Computed values

Sc3Rh4Zn (R-3m, rhombohedral) by HLE17 => density of states within about 0.2 eV of the Fermi level 0.333 states/eV per atom
C5H9NO3S (P1) by MACE-MPA-0+D3(BJ) (machine-learned potential) => energy of formation -0.58 eV per atom
AgSeO3 (P2_1/m, monoclinic) by EV93 => calculated smallest direct gap 0.894 eV
C2N2S (Pbca) by r²SCAN+D3(BJ) => volume 16.9 Å³ per atom [experimental value: volume 18.88 Å³/atom (diffraction)]
ordered Sn0.5Ge0.5InP2 (Fmm2, orthorhombic), (001)-plane biaxial strain: +3%, cell clamped out of plane by DFT (r2SCAN) => density of states within about 0.2 eV of the Fermi level 0.102 states/eV per atom, energy relative to the unstrained cell 20.07 meV/atom, mean in-plane stress, positive in tension 4.262 GPa
La2ScTe (Cmme, orthorhombic) by hybrid DFT (HSE06) => volume 33.9 Å³ per atom
CaYAg2Sn2 (P-3m1, trigonal) by PET-MAD-S 1.6 (machine-learned potential) => bulk modulus 53 GPa
Al2SeSCl2 (Pm, monoclinic), +1.2% axial strain in the [010] direction by rev-vdW-DF2 => calculated smallest direct gap 3.387 eV
La2NOCl (P3m1), on the lattice of Ac2NOCl by DFT (PBEsol) => shear modulus (Hill average) 21.46 GPa, Young's modulus (Hill average) 53.10 GPa, elastic constant C11 84.24 GPa, elastic constant C12 33.23 GPa, elastic constant C13 10.18 GPa
Y3Cu2Pd2Ga4 (Cm, monoclinic), +4.5% (001) biaxial strain by DFT (r2SCAN) => volume 19.1 Å³ per atom
scheelite SrWO4 (I41/a), +3% uniaxial strain along [110] by hybrid DFT (HSE06) => volume 15.1 Å³ per atom
Ir3Cu5 (P4mm) by DFT (r2SCAN) => energy of formation 0.13 eV per atom
LuAuAg (I4mm) by hybrid DFT (HSE06) (remark: without LO-TO splitting) => top optical phonon 145 cm⁻¹
ordered ZnS0.25Se0.75 (Pmn2_1, orthorhombic) by Stillinger-Weber (force field) => volume 22.1 Å³ per atom
GdH3 (P6_3/mmc, hexagonal), -1% (0001) biaxial strain by DFT (PBEsol) => net moment 1.75 μB per atom
CHN5O3 (Cc, monoclinic), -1.6% axial strain in the [001] direction by r²SCAN+rVV10 => hole mass (harmonic mean over directions) 4.127 m_e